Within PET-OMat-S (machine-learned potential), Ta3AgAu2 (No. 12) is found to have an isotropic aggregate VS of 2.012 km s⁻¹ and an elastic Debye temperature θD of 258.7 K.

BaSrZn2SiGa (P3m1) was studied in HSE06, where its formation energy from the elements equals -0.37 eV atom⁻¹.

Experimentally, unstrained ZnSe (P63mc) has a volume of 22.39 Å³/atom (diffraction). Within PBEsol, wurtzite ZnSe (ε_[11-20] = +1%, uniaxial) is found to have a cell volume per atom of 22.5 Å³/atom.

LaTiBiO6 (P312) (on the lattice of LaZrBiO6) was studied in DD-r²SCANH+SOC, where its computed electronic band gap equals 3.61 eV.

Within DD-RSH-CAM, RhAsSe (P213) (at 20 GPa) is found to have a computed min. direct gap of 1.996 eV.

Ti2InC MAX phase (+3.6% biaxial strain parallel to (10-10), zero out-of-plane strain) was studied in PBEsol, where its λep equals 0.138 and its electron MFP at 300 K equals 15.86 nm.

Within r²SCAN+rVV10, YZnPO (No. 166) (+2.25% [1-100]/[11-20] shear strain) is found to have an energy relative to the unstrained structure of 1.651 meV per atom and a shear component of the stress tensor of 1.445 GPa.

Zr5TiSn2 (No. 139) was studied in LDA, where its cell volume per atom equals 20.2 Å³/atom.

La3YLu2Sb3Bi3 (No. 8) was studied in PBEsol, where its formation energy from the elements equals -1.05 eV atom⁻¹.

Li2CaMgCl6 (No. 146) was studied in optB88-vdW, where its harmonic mean of the directional hole effective masses equals 1.271 m_0.

Within PET-MAD-S 1.6 (machine-learned potential), TiMo2Ru (No. 139) is found to have a formation energy from the elements of -0.27 eV atom⁻¹.

Within mBEEF, GaAl3As2PSb (No. 8) (remark: doubtful: the cell isn't fully relaxed) is found to have a computed min. direct gap of 1.101 eV.

Within PBEsol, Al3InSi2S2 (No. 5) is found to have a mean clamped-ion dielectric constant of 10.70 and a long-wavelength index of refraction (isotropic average) of 3.271.

Within SevenNet-l3i5 (machine-learned potential), PtRhAl2 (No. 119) is found to have a formation energy from the elements of -0.95 eV atom⁻¹.

Within SevenNet-l3i5 (machine-learned potential), Rb2SeF4Br2 (No. 139) is found to have a C44 of 2.38 GPa, a Poisson's ratio (Hill) of 0.398, a polycrystalline P-wave velocity of 2.343 km s⁻¹, an isotropic aggregate VS of 0.965 km s⁻¹ and an elastic Debye temperature θD of 108.2 K.

Within LAK, NbCo4Al (No. 216) is found to have a N(E) within ~0.2 eV of EF of 1.137 states/eV per atom.